Computed values

Crystal	Space group	Theory	Result	experimental value
yttrium indate	#167	r2SCAN	calculated energy gap 3.46 eV	YInO3 (P63cm): band gap = 3.8 eV (powder, diffuse reflectance edge)
UCuRbS3	#63	r2SCAN	distance between the nearest copper and sulfur atoms 2.29 Å; distance between the nearest uranium and sulfur atoms 2.71 Å; distance between the nearest rubidium and sulfur atoms 3.37 Å	-
Fe2BaNaF9	#14	r2SCAN+U	energy above the ground-state hull 0.0 meV atom⁻¹; ρ 4.22 g cm⁻³	-
Ti2PtAuAl2	P-6m2	r2SCAN	spectral extent of optical hyperbolicity 0.00 eV; mean imaginary dielectric constant ε₂ due to interband transitions at wavelengths of 800 to 2500 nm 30	-
Ga2Cu9Sr3	#71	r2SCAN	minimum Cu–Cu interatomic distance 2.46 Å; distance between the nearest copper and gallium atoms 2.47 Å; distance between the nearest strontium and copper atoms 2.93 Å	-
KPt2Te3	R-3m	r2SCAN+rVV10	stiffness matrix element C11 80.4 GPa; stiffness matrix element C12 28.8 GPa; stiffness matrix element C13 17.9 GPa; stiffness matrix element C33 29.2 GPa; stiffness matrix element C44 10.2 GPa; stiffness matrix element C14 -1.3 GPa	-
Cu2BaSb2	#12	r2SCAN	imaginary dielectric function ε_2 (interband only) at 0.5 eV 11; imaginary dielectric function ε_2 (interband only) at 0.75 eV 16; imaginary dielectric function ε_2 (interband only) at 1 eV 19; imaginary dielectric function ε_2 (interband only) at 1.25 eV 15; imaginary dielectric function ε_2 (interband only) at 1.5 eV 16; imaginary dielectric function ε_2 (interband only) at 2 eV 13	-
RhLa2CaSr	#123	r2SCAN	maximum ρλ over the transport axes 38.6 ×10⁻¹⁶ Ω m²	-